Calculated properties

When Li4UO5 (I4/m) (+0.75% biaxial strain in the (001) plane) is calculated with MACE-MPA-0 (machine-learned potential) (remark: without LO-TO splitting), the highest-frequency Γ mode without LO–TO splitting is 694 cm^-1. We ran GGA-PBEsol on CoIrSi4 (P4/mmm) (remark: without LO-TO splitting) and found that its highest-frequency Γ mode without LO–TO splitting is 412 cm^-1. We ran GGA-PBEsol on BaGe7P12 (R-3) (remark: without LO-TO splitting) and found that its highest-frequency Γ mode without LO–TO splitting is 431 cm^-1. We ran r2SCAN+rVV10 on CdGeBr4 (C2/m) (remark: without LO-TO splitting) and found that its highest-frequency Γ mode without LO–TO splitting is 186 cm^-1. We ran GGA-PBEsol on CaAu5Ge2 (Immm) (remark: without LO-TO splitting) and found that its highest-frequency Γ mode without LO–TO splitting is 231 cm^-1. We ran rVV10 on BaVMnP2 (I-4m2) (remark: doubtful; without LO-TO splitting) and found that its highest-frequency Γ mode without LO–TO splitting is 356 cm^-1. When Sr2CdAl7 (P-4m2) is calculated with r²SCAN (remark: without LO-TO splitting), the highest-frequency Γ mode without LO–TO splitting is 368 cm^-1. When Re3Si (Fm-3m) is calculated with GGA-PBEsol (remark: without LO-TO splitting), the highest-frequency Γ mode without LO–TO splitting is 249 cm^-1. When CaMgSb2 (I4/mmm) is calculated with r²SCAN (remark: without LO-TO splitting), the highest-frequency Γ mode without LO–TO splitting is 289 cm^-1. We ran Stillinger-Weber (force field) on ordered Cd0.5Hg0.5Te0.75S0.25 (P1) (remark: without LO-TO splitting) and found that its highest-frequency Γ mode without LO–TO splitting is 332 cm^-1. We ran GGA-PBEsol on Mg2MnSe3 (Imm2) (remark: without LO-TO splitting) and found that its highest-frequency Γ mode without LO–TO splitting is 283 cm^-1. When V8CrRe (C2/m) is calculated with GGA-PBEsol (remark: without LO-TO splitting), the highest-frequency Γ mode without LO–TO splitting is 304 cm^-1. When cubic double perovskite Ba2YNbO6 is calculated with GGA-PBEsol (remark: without LO-TO splitting), the highest-frequency Γ mode without LO–TO splitting is 805 cm^-1. When it is measured, the highest zone-centre phonon is 806 cm⁻¹ (powder, Raman). When RaAs2O6 (P-31m) is calculated with GGA-PBEsol (remark: without LO-TO splitting), the highest-frequency Γ mode without LO–TO splitting is 714 cm^-1. When ZnSiO3 (R-3c) is calculated with rigid-ion Morse (force field) (remark: without LO-TO splitting), the highest-frequency Γ mode without LO–TO splitting is 948 cm^-1. When Pt7In (Fm-3m) is calculated with HSE (remark: without LO-TO splitting), the highest-frequency Γ mode without LO–TO splitting is 202 cm^-1.